Computed values

At the r²SCAN level, YScO2(O2) in Cm shows an a-axis lattice thermal conductivity at room temperature (r2SCAN, phonon BTE) of 13.72 W/m-K, a r2SCAN lattice thermal conductivity κ_L in the b direction at room temperature from the phonon Boltzmann equation of 12.19 W/m-K, a lattice contribution to the c-axis thermal conductivity at room temperature from Boltzmann transport theory at the r2SCAN level of 11.18 W/m-K, a phonon MFP at 50% of cumulative κ_L at room temperature from the Boltzmann transport equation with r2SCAN of 35.4 nm, a lattice contribution to the thermal conductivity at room temperature (directional average, single isotope per element, r2SCAN + BTE) of 12.35 W/m-K and a proportion of heat-carrying phonon scattering due to four-phonon interactions in an r2SCAN BTE calculation at room temperature of 3.5 %.

At the r²SCAN level, ordered Mg0.25Hg0.75As4 in P-1, No. 2 shows an a-axis lattice thermal conductivity at room temperature (r2SCAN, phonon BTE) of 0.47 W/m-K, a r2SCAN lattice thermal conductivity κ_L in the b direction at room temperature from the phonon Boltzmann equation of 0.62 W/m-K, a lattice contribution to the c-axis thermal conductivity at room temperature from Boltzmann transport theory at the r2SCAN level of 0.58 W/m-K, a phonon MFP at 50% of cumulative κ_L at room temperature from the Boltzmann transport equation with r2SCAN of 8.4 nm, a lattice contribution to the thermal conductivity at room temperature (directional average, single isotope per element, r2SCAN + BTE) of 0.56 W/m-K and a proportion of heat-carrying phonon scattering due to four-phonon interactions in an r2SCAN BTE calculation at room temperature of 26.0 %.

According to r²SCAN, Be2GeO4 in Pnnm, No. 58 has an a-axis lattice thermal conductivity at room temperature (r2SCAN, phonon BTE) of 14.41 W/m-K, a r2SCAN lattice thermal conductivity κ_L in the b direction at room temperature from the phonon Boltzmann equation of 16.91 W/m-K, a lattice contribution to the c-axis thermal conductivity at room temperature from Boltzmann transport theory at the r2SCAN level of 40.34 W/m-K, a phonon MFP at 50% of cumulative κ_L at room temperature from the Boltzmann transport equation with r2SCAN of 68.5 nm, a lattice contribution to the thermal conductivity at room temperature (directional average, single isotope per element, r2SCAN + BTE) of 24.65 W/m-K and a proportion of heat-carrying phonon scattering due to four-phonon interactions in an r2SCAN BTE calculation at room temperature of 8.2 %.

According to r2SCAN+rVV10, NbRhGe in P-62m (remark: without scattering by electrons; metallic, and in good metals electrons carry most of the heat; the lattice part leaves out scattering by electrons, so may be too high) has an a-axis lattice thermal conductivity at room temperature (r2SCAN, phonon BTE) of 4.11 W/m-K, a r2SCAN lattice thermal conductivity κ_L in the b direction at room temperature from the phonon Boltzmann equation of 4.11 W/m-K, a lattice contribution to the c-axis thermal conductivity at room temperature from Boltzmann transport theory at the r2SCAN level of 5.79 W/m-K, a lattice contribution to the thermal conductivity at room temperature (directional average, single isotope per element, r2SCAN + BTE) of 4.69 W/m-K and a r2SCAN Boltzmann-transport lattice thermal conductivity κ_l along the best-conducting direction at room temperature of 5.79 W/m-K.

According to r²SCAN, YPS in Pnma has an a-axis lattice thermal conductivity at room temperature (r2SCAN, phonon BTE) of 7.04 W/m-K, a r2SCAN lattice thermal conductivity κ_L in the b direction at room temperature from the phonon Boltzmann equation of 8.73 W/m-K, a lattice contribution to the c-axis thermal conductivity at room temperature from Boltzmann transport theory at the r2SCAN level of 3.63 W/m-K, a phonon MFP at 50% of cumulative κ_L at room temperature from the Boltzmann transport equation with r2SCAN of 26.1 nm, a lattice contribution to the thermal conductivity at room temperature (directional average, single isotope per element, r2SCAN + BTE) of 6.50 W/m-K and a proportion of heat-carrying phonon scattering due to four-phonon interactions in an r2SCAN BTE calculation at room temperature of 4.8 %.

According to r2SCAN+rVV10, ordered Mg0.75Cd0.25Sb2 in P1, No. 1 has an a-axis lattice thermal conductivity at room temperature (r2SCAN, phonon BTE) of 2.61 W/m-K, a r2SCAN lattice thermal conductivity κ_L in the b direction at room temperature from the phonon Boltzmann equation of 2.92 W/m-K, a lattice contribution to the c-axis thermal conductivity at room temperature from Boltzmann transport theory at the r2SCAN level of 3.43 W/m-K, a phonon MFP at 50% of cumulative κ_L at room temperature from the Boltzmann transport equation with r2SCAN of 133.0 nm, a lattice contribution to the thermal conductivity at room temperature (directional average, single isotope per element, r2SCAN + BTE) of 3.00 W/m-K and a proportion of heat-carrying phonon scattering due to four-phonon interactions in an r2SCAN BTE calculation at room temperature of 14.7 %.

According to r2SCAN+rVV10, KMgSb in P4/nmm, No. 129 has an a-axis lattice thermal conductivity at room temperature (r2SCAN, phonon BTE) of 5.35 W/m-K, a r2SCAN lattice thermal conductivity κ_L in the b direction at room temperature from the phonon Boltzmann equation of 5.35 W/m-K, a lattice contribution to the c-axis thermal conductivity at room temperature from Boltzmann transport theory at the r2SCAN level of 1.88 W/m-K, a phonon MFP at 50% of cumulative κ_L at room temperature from the Boltzmann transport equation with r2SCAN of 31.3 nm, a lattice contribution to the thermal conductivity at room temperature (directional average, single isotope per element, r2SCAN + BTE) of 4.27 W/m-K and a proportion of heat-carrying phonon scattering due to four-phonon interactions in an r2SCAN BTE calculation at room temperature of 10.0 %.

At the r2SCAN+rVV10 level, Rb7NbBi2Sb2 in Imma, No. 74 shows an a-axis lattice thermal conductivity at room temperature (r2SCAN, phonon BTE) of 0.32 W/m-K, a r2SCAN lattice thermal conductivity κ_L in the b direction at room temperature from the phonon Boltzmann equation of 0.53 W/m-K, a lattice contribution to the c-axis thermal conductivity at room temperature from Boltzmann transport theory at the r2SCAN level of 0.38 W/m-K, a phonon MFP at 50% of cumulative κ_L at room temperature from the Boltzmann transport equation with r2SCAN of 22.5 nm, a lattice contribution to the thermal conductivity at room temperature (directional average, single isotope per element, r2SCAN + BTE) of 0.41 W/m-K and a proportion of heat-carrying phonon scattering due to four-phonon interactions in an r2SCAN BTE calculation at room temperature of 8.4 %.

At the r²SCAN level, Na2TaNbO4 in Pmma, No. 51 shows an a-axis lattice thermal conductivity at room temperature (r2SCAN, phonon BTE) of 6.51 W/m-K, a r2SCAN lattice thermal conductivity κ_L in the b direction at room temperature from the phonon Boltzmann equation of 41.93 W/m-K, a lattice contribution to the c-axis thermal conductivity at room temperature from Boltzmann transport theory at the r2SCAN level of 27.33 W/m-K, a phonon MFP at 50% of cumulative κ_L at room temperature from the Boltzmann transport equation with r2SCAN of 61.6 nm, a lattice contribution to the thermal conductivity at room temperature (directional average, single isotope per element, r2SCAN + BTE) of 25.27 W/m-K and a proportion of heat-carrying phonon scattering due to four-phonon interactions in an r2SCAN BTE calculation at room temperature of 5.0 %.

According to r2SCAN+rVV10, Ge3As2P in C2/m, No. 12 has an a-axis lattice thermal conductivity at room temperature (r2SCAN, phonon BTE) of 5.94 W/m-K, a r2SCAN lattice thermal conductivity κ_L in the b direction at room temperature from the phonon Boltzmann equation of 33.82 W/m-K, a lattice contribution to the c-axis thermal conductivity at room temperature from Boltzmann transport theory at the r2SCAN level of 7.91 W/m-K, a phonon MFP at 50% of cumulative κ_L at room temperature from the Boltzmann transport equation with r2SCAN of 96.8 nm, a lattice contribution to the thermal conductivity at room temperature (directional average, single isotope per element, r2SCAN + BTE) of 18.01 W/m-K and a proportion of heat-carrying phonon scattering due to four-phonon interactions in an r2SCAN BTE calculation at room temperature of 6.4 %.

According to r²SCAN, Mg30CdZnO32 in P4/mmm, No. 123 has an a-axis lattice thermal conductivity at room temperature (r2SCAN, phonon BTE) of 21.59 W/m-K, a r2SCAN lattice thermal conductivity κ_L in the b direction at room temperature from the phonon Boltzmann equation of 21.59 W/m-K, a lattice contribution to the c-axis thermal conductivity at room temperature from Boltzmann transport theory at the r2SCAN level of 20.50 W/m-K, a phonon MFP at 50% of cumulative κ_L at room temperature from the Boltzmann transport equation with r2SCAN of 310.5 nm, a lattice contribution to the thermal conductivity at room temperature (directional average, single isotope per element, r2SCAN + BTE) of 22.03 W/m-K and a proportion of heat-carrying phonon scattering due to four-phonon interactions in an r2SCAN BTE calculation at room temperature of 3.8 %.

At the r²SCAN level, beryllium silicon nitride in Pmc21, No. 26 shows an a-axis lattice thermal conductivity at room temperature (r2SCAN, phonon BTE) of 274.58 W/m-K, a r2SCAN lattice thermal conductivity κ_L in the b direction at room temperature from the phonon Boltzmann equation of 141.38 W/m-K, a lattice contribution to the c-axis thermal conductivity at room temperature from Boltzmann transport theory at the r2SCAN level of 168.17 W/m-K, a phonon MFP at 50% of cumulative κ_L at room temperature from the Boltzmann transport equation with r2SCAN of 169.3 nm, a lattice contribution to the thermal conductivity at room temperature (directional average, single isotope per element, r2SCAN + BTE) of 205.87 W/m-K and a proportion of heat-carrying phonon scattering due to four-phonon interactions in an r2SCAN BTE calculation at room temperature of 2.3 %.

According to r2SCAN+rVV10, Mo2SiSe2S4 in P21/m, No. 11 has an a-axis lattice thermal conductivity at room temperature (r2SCAN, phonon BTE) of 1.35 W/m-K, a r2SCAN lattice thermal conductivity κ_L in the b direction at room temperature from the phonon Boltzmann equation of 52.27 W/m-K, a lattice contribution to the c-axis thermal conductivity at room temperature from Boltzmann transport theory at the r2SCAN level of 41.86 W/m-K, a phonon MFP at 50% of cumulative κ_L at room temperature from the Boltzmann transport equation with r2SCAN of 100.3 nm, a lattice contribution to the thermal conductivity at room temperature (directional average, single isotope per element, r2SCAN + BTE) of 34.60 W/m-K and a proportion of heat-carrying phonon scattering due to four-phonon interactions in an r2SCAN BTE calculation at room temperature of 2.2 %.

According to r²SCAN, ordered In0.25Ga0.75N in P63mc, No. 186 has an a-axis lattice thermal conductivity at room temperature (r2SCAN, phonon BTE) of 74.73 W/m-K, a r2SCAN lattice thermal conductivity κ_L in the b direction at room temperature from the phonon Boltzmann equation of 74.73 W/m-K, a lattice contribution to the c-axis thermal conductivity at room temperature from Boltzmann transport theory at the r2SCAN level of 88.44 W/m-K, a phonon MFP at 50% of cumulative κ_L at room temperature from the Boltzmann transport equation with r2SCAN of 367.6 nm, a lattice contribution to the thermal conductivity at room temperature (directional average, single isotope per element, r2SCAN + BTE) of 86.69 W/m-K and a proportion of heat-carrying phonon scattering due to four-phonon interactions in an r2SCAN BTE calculation at room temperature of 4.0 %. Experiment gives In0.25Ga0.75N (alloy, P63mc) a thermal conductivity of 2.8 W/(m K) (film, 608 nm, 295 K, time-domain thermoreflectance).

At the r²SCAN level, ZnAl2SiN4 in Pmc21, No. 26 shows an a-axis lattice thermal conductivity at room temperature (r2SCAN, phonon BTE) of 58.39 W/m-K, a r2SCAN lattice thermal conductivity κ_L in the b direction at room temperature from the phonon Boltzmann equation of 54.79 W/m-K, a lattice contribution to the c-axis thermal conductivity at room temperature from Boltzmann transport theory at the r2SCAN level of 51.62 W/m-K, a phonon MFP at 50% of cumulative κ_L at room temperature from the Boltzmann transport equation with r2SCAN of 384.7 nm, a lattice contribution to the thermal conductivity at room temperature (directional average, single isotope per element, r2SCAN + BTE) of 57.57 W/m-K and a proportion of heat-carrying phonon scattering due to four-phonon interactions in an r2SCAN BTE calculation at room temperature of 2.2 %.

According to r2SCAN+rVV10, Cs2Tl2PdSn2Te9 in P4/mbm, No. 127 has an a-axis lattice thermal conductivity at room temperature (r2SCAN, phonon BTE) of 0.27 W/m-K, a r2SCAN lattice thermal conductivity κ_L in the b direction at room temperature from the phonon Boltzmann equation of 0.27 W/m-K, a lattice contribution to the c-axis thermal conductivity at room temperature from Boltzmann transport theory at the r2SCAN level of 0.36 W/m-K, a phonon MFP at 50% of cumulative κ_L at room temperature from the Boltzmann transport equation with r2SCAN of 8.1 nm, a lattice contribution to the thermal conductivity at room temperature (directional average, single isotope per element, r2SCAN + BTE) of 0.30 W/m-K and a proportion of heat-carrying phonon scattering due to four-phonon interactions in an r2SCAN BTE calculation at room temperature of 24.3 %.